First-principles data

* MnB2 (space group P6/mmm, no. 191), under biaxial strain of -0.8% in the (0001) plane: PBE density of states within about 0.4 eV of the Fermi energy 0.259 states/eV per atom, maximum atom-resolved spin moment 2.208 Bohr magnetons [observed: unstrained MnB2 (P6/mmm): ordered moment = 2.6 μB (powder, for Mn, neutron diffraction)]
* C14 Fe2Sc, +2% (0001) biaxial strain, out-of-plane dimension fixed: PBEsol density of states within about 0.4 eV of the Fermi energy 0.947 states/eV per atom, spin polarization ratio near the Fermi energy 4.75 %, maximum atom-resolved spin moment 1.649 Bohr magnetons, strain energy Es 10.13 meV atom⁻¹, average in-plane normal stress (+ tensile, − compressive) 6.258 GPa
* Ta3RuS7Se (space group P3m1): PBE density of states within about 0.4 eV of the Fermi energy 0.619 states/eV per atom
* SnPb2Se3 (space group Pmmm, no. 47), pressurized to 3 GPa: RPBE density of states within about 0.4 eV of the Fermi energy 0.384 states/eV per atom
* Pd5Pt5Ba2 (space group Cmmm, no. 65), under biaxial strain of -1.5% in the (001) plane: PBEsol density of states within about 0.4 eV of the Fermi energy 0.725 states/eV per atom, strain energy Es 7.671 meV atom⁻¹, average in-plane normal stress (+ tensile, − compressive) -4.183 GPa
* Ti8CN3 (space group P2/m, no. 10), +4.5% axial strain in the [010] direction: PBEsol density of states within about 0.4 eV of the Fermi energy 0.588 states/eV per atom, strain energy Es 27.00 meV atom⁻¹, uniaxial normal stress (compression negative) 15.24 GPa
* InB5P6 (space group Cm, no. 8): PBEsol density of states within about 0.4 eV of the Fermi energy 0.085 states/eV per atom
* Nb2HfPb3O9 (space group Cmmm, no. 65), under biaxial strain of -1.2% in the (001) plane: PBEsol density of states within about 0.4 eV of the Fermi energy 0.306 states/eV per atom, average in-plane normal stress (+ tensile, − compressive) -5.063 GPa
* Fe2CoO4 (space group Fd-3m, no. 227), under biaxial strain of +0.5% in the (001) plane: PBEsol density of states within about 0.4 eV of the Fermi energy 0.811 states/eV per atom, spin polarization ratio near the Fermi energy -91.76 %, maximum atom-resolved spin moment 2.196 Bohr magnetons, strain energy Es 0.263 meV atom⁻¹, average in-plane normal stress (+ tensile, − compressive) 1.002 GPa
* Pt3Fe2 (space group R-3m, no. 166), NSP calculation: LDA (remark: doubtful) density of states within about 0.4 eV of the Fermi energy 1.470 states/eV per atom, total energy with respect to the ferromagnetically initialised solution -0.01 meV per Fe atom
* NiHfSi2 (space group Pmm2, no. 25), pressurized to 5 GPa: PBE density of states within about 0.4 eV of the Fermi energy 0.396 states/eV per atom
* FeSc5N6 (space group P-3m1, no. 164): AM05 (remark: doubtful) density of states within about 0.4 eV of the Fermi energy 0.226 states/eV per atom, spin polarization ratio near the Fermi energy -76.55 %